Simulation summary

Cs2CdSbH (P21/m, no. 11), on the lattice of Cs2CdAsH | r2SCAN meta-GGA | computed smallest direct gap: 1.411 eV
Sr4Te3S (Pm-3m, no. 221), -1% uniaxial strain along [001] | DFT (PBEsol) | volume: 33.8 Å³ per atom
Sc4As3N (Pm-3m, no. 221) | HSE06 hybrid DFT (remark: doubtful: it includes the strain energy of another functional's geometry) | formation energy: -1.36 eV per atom
Cs4Pd2Te3Se (C2/m), Cm order with 0% unlike pairs | optB88-vdW (remark: doubtful: it includes the strain energy of another functional's geometry) | formation energy: -0.88 eV per atom
AuPd4In (Cmmm) | HSEsol | bulk modulus: 175 GPa
bismuth bromide (P21/c, no. 14) | PBE0@PBE | computed smallest direct gap: 4.124 eV
Ti4Nb5 (P-3m1, no. 164) | r2SCAN meta-GGA | density: 6.916 g/cm³ | mean distance to the nearest neighbour: 2.782 Å | lattice constant a: 4.629 Å | lattice constant c: 8.488 Å | mean distance from the Ti site to its 8 nearest neighbours: 2.845 Å
MgNiPt3S5O3 (Cm) | PET-OMat-S (machine-learned potential) | bulk modulus: 62 GPa
Cr3Ge5Se2Te6 (Cm) | DFT (PBEsol) | magnetic moment: 0.75 μB per atom
MgAg5Al4 (P4/mmm, no. 123) | DFT-LDA (remark: doubtful: it relaxed to a cell whose proportions differ from the given one's by over 8%) | density of states within about 0.2 eV of the Fermi level: 0.241 states/eV per atom
Nb3VRh4 (I4/mmm, no. 139) | DFT (PBEsol) | volume: 14.8 Å³ per atom
La12Sn3Al (P4/mmm, no. 123) | r2SCAN meta-GGA | density of states within about 0.4 eV of the Fermi level: 1.156 states/eV per atom
Pb3HgSe2Te2 (Amm2, no. 38) | DFT (PBEsol) | onset of strong absorption (10 per μm): 1.111 eV | reflectance at 589 nm: 59.15 % | refractive index at 589 nm: 4.915 | extinction coefficient at 589 nm: 3.625 | refractive index at 193 nm: 1.254 | extinction coefficient at 193 nm: 1.757
Ag4TeSeS6 (P1, no. 1) | GAM | median energy of the optical transitions: 4.877 eV
W4CoRhAl6 (P-3m1, no. 164) | PET-OMat-S (machine-learned potential) | shear modulus (Hill average): 122.0 GPa | Young's modulus (Hill average): 300.5 GPa | elastic constant C11: 339.9 GPa | elastic constant C12: 79.80 GPa | elastic constant C13: 111.2 GPa | elastic constant C33: 406.1 GPa
YGe2TaO8 (I-4m2, no. 119), +1.5% uniaxial strain along [001] | DFT (PBEsol) (remark: doubtful) | hole mass (harmonic mean over directions): 2.705 m_e
MoRu4Co3 (Cmm2, no. 35), at 4.5 GPa | OFR2 | magnetic moment: 0.30 μB per atom
Cs2InCrBr6 (Fm-3m, no. 225) | r2SCAN meta-GGA (remark: not the ground state) | volume: 35.0 Å³ per atom
nickel titanate (R32, no. 155) | DFT (PBEsol) (remark: not the ground state) | largest spin moment on one atom: 1.493 μB; vs measured: NiTiO3 (R-3): ordered moment = 2.3 μB (for Ni, neutron diffraction)
BaSrCd2 (R3m), on the lattice of BaSrZn2 | HSE06 hybrid DFT | computed band gap: 0.00 eV
bismuthinite (bismuth sulfide) | PET-OMat-S+D3(BJ) (machine-learned potential) | volume: 24.2 Å³ per atom; vs measured: volume = 25.11 Å³/atom (diffraction)
SrIrNi (Imma, no. 74) | HSE06 hybrid DFT (remark: without LO-TO splitting) | highest zone-center phonon: 199 cm⁻¹
PbGeSi4N8 (Pm, no. 6) | HSE06@PBE | computed band gap: 2.96 eV
Y4SiGeSe2 (Cmmm, no. 65), on the lattice of Y4SiGeTe2 | DFT (PBEsol) | density of states within about 0.2 eV of the Fermi level: 0.214 states/eV per atom
Nb2TaN3 (I4/mmm, no. 139), on the lattice of Nb2VN3 | DFT (PBEsol) | density of states within about 0.2 eV of the Fermi level: 0.413 states/eV per atom
NiCo6Ag (P4/mmm, no. 123), at 9 GPa | HSE06 hybrid DFT | computed band gap: 0.00 eV
FrTlMnF5 (Pmmm, no. 47) | DFT (PBEsol) | shear modulus (Hill average): 10.78 GPa | Young's modulus (Hill average): 28.22 GPa | highest zone-centre vibration of the computed cell: 546.0 cm⁻¹ | largest spin moment on one atom: 3.279 μB | Poisson's ratio (Hill average): 0.309 | longitudinal speed of sound in a polycrystal: 2.571 km/s
V2GaGe (P63/mmc, no. 194) | DFT (PBEsol) | bulk modulus: 132 GPa
Sc4P2SbAsO16 (Immm, no. 71), -2.4% uniaxial strain along [010] | HSE06 hybrid DFT | computed smallest direct gap: 2.659 eV | median energy of the optical transitions: 10.85 eV
Ge2SiN4 (I-42d, no. 122) | HSE06 hybrid DFT | computed band gap: 4.34 eV
indium monoselenide (I4/mmm, no. 139), -1% biaxial strain in the (110) plane | HSE06 hybrid DFT (remark: doubtful) | computed smallest direct gap: 1.591 eV; vs measured: unstrained InSe (rhombohedral, R3m): smallest direct gap = 1.35 eV
Cs2CdPbO4 (P1, no. 1) | r2SCAN meta-GGA | electron effective mass: 0.38 electron masses